AuCu3-type YTl3 (Pm-3m): theory against experiment

Volume. Calculations give 25.54 Å³/atom with PBEsol+U, 26.52 Å³/atom with PET-MAD-S 1.6 (machine-learned potential), 27.3 Å³/atom with SevenNet-l3i5 (machine-learned potential), 26.48 Å³/atom with r²SCAN, 25.54 Å³/atom with PET-OMAD-S (machine-learned potential), 26.55 Å³/atom with HSE, 24.57 Å³/atom with LDA, 25.55 Å³/atom with GGA-PBEsol, 25.52 Å³/atom with WC, 27.31 Å³/atom with PET-OMat-S (machine-learned potential), 25.84 Å³/atom with SCAN, 26.05 Å³/atom with r2SCAN+rVV10, 27.29 Å³/atom with GGA-PBE and 27.28 Å³/atom with MACE-MPA-0 (machine-learned potential). In the lab it is 25.63 Å³/atom (diffraction) and 25.71 Å³/atom (diffraction).

Band gap. Calculations give 0.00 eV with GGA-PBE, 0.00 eV with SCAN, 0.00 eV with GGA-PBEsol, 0.00 eV with HSE, 0.00 eV with sX-LDA, 0.00 eV with OFR2, 0.00 eV with HSEsol, 0.00 eV with PBEsol+U, 0.00 eV with LDA+SOC, 0.00 eV with r2SCAN-L, 0.00 eV with r²SCAN, 0.00 eV with r2SCAN+SOC, 0.00 eV with LDA and 0.00 eV with WC. Experiment gives 0 eV (L1_2, a metal, no gap).

Lattice constant a. Calculations give 4.779 Å with GGA-PBE, 4.733 Å with r²SCAN and 4.676 Å with GGA-PBEsol. In the lab it is 4.685 Å (diffraction).